- BrClNa2 in R-3m: r2SCAN bulk modulus K 25 GPa
- AgV2Se4 in P3m1: r2SCAN+rVV10 mean atomic volume 19.9 Å3/atom
- Ba15F24O4Sn(1 1 0) surface in Cm: r2SCAN surface formation energy 0.40 J m-2
- calcium metagermanate in P21/c: r2SCAN mean atomic volume 13.5 Å3/atom [observed: CaGeO3 (Pnma): volume 10.32 Å³/atom (diffraction)]
- CuGeO3 in P-1: r2SCAN+U+rVV10 mean atomic volume 9.8 Å3/atom [observed: CuGeO3 (Pmma): volume 11.98 Å³/atom (diffraction)]
- cubic Laves phase Pd2Sr in Fd-3m, neutral vacant palladium site (VPd): r2SCAN vacancy-induced change in total magnetic moment 0.00 μ_B
- CCd8Sb15Si8 in C2: HSEsol calculated bandgap 0.00 eV
- CdTe2 in Pa-3: r2SCAN+rVV10 formation energy from the elements -0.31 eV per atom
- CuEr3GeS7(10-10) surface in P63: r2SCAN+rVV10 (remark: 4f levels left out) E_vac − E_CBM (semilocal DFT) 3.84 eV, semi-local DFT ionization potential (IP) 5.87 eV
- Al7O44SbTe16 in P1: r2SCANh mean atomic volume 14.4 Å3/atom
- Pb16O15Te in Cm: HSE06+D3 formation energy from the elements -0.93 eV per atom
- Ta4W in I4/m: PBEsol elastic shear modulus 76 GPa, elastic modulus (E) 205 GPa [observed: Ta0.8W0.2 (alloy, Im-3m): Young's modulus 269 GPa (polycrystal, powder metallurgy, read from smoothed curve)]
- PrTi6Sb7O24 in P1: HSE06 (remark: without spin-orbit coupling) HSE06 conduction-band complexity factor 1, minimum eigenvalue of the electron effective mass tensor at the HSE06 level 1.56 m₀, HSE06 minimum direct CB1–CB2 splitting near the CBM 0.05 eV, assured Fermi surface complexity factor for electrons from HSE06 1, assured electron density-of-states effective mass (HSE06) 2.47 m₀, min[E_CB2(k) − E_CB1(k)] for k near the CBM (HSE06, up to 5 eV) 0.05 eV
- Ba8Ca8Mo7O48Sr8W in F-43m: r2SCAN formation energy from the elements -2.93 eV per atom
- GeMoO4 in C2/m: r2SCAN+U calculated minimum vertical gap between the valence and conduction bands 1.49 eV
- Al8Ga in I4/mmm: r2SCAN mean atomic volume 16.0 Å3/atom
- IMnO2Sr in Cmcm: r2SCAN+U formation energy from the elements -2.31 eV per atom
- TiPdGe in Pnma, (111) surface: r2SCAN surface formation energy 1.87 J m-2
- spinel cobalt(II,III) sulfide: r2SCAN formation energy from the elements -0.54 eV per atom [observed: formation enthalpy -359 kJ/mol (cubic, 298 K)]
- PbO2 in Pnma: r2SCAN formation energy from the elements -0.90 eV per atom [observed: PbO2 (tetragonal, P42/mnm): formation enthalpy -277 kJ/mol, or -0.957 eV/atom]
- HgV4O10 in C2/m: r2SCAN formation energy from the elements -2.32 eV per atom
- N5Y4Zr in I4/m: r2SCAN formation energy from the elements -1.97 eV per atom
- Zn3TeS2 in Cc, (33-1) surface: r2SCAN surface formation energy 0.42 J m-2
- Sb3Se6Y(1 0 -2) surface in P21/m: r2SCAN+rVV10 surface formation energy 0.28 J m-2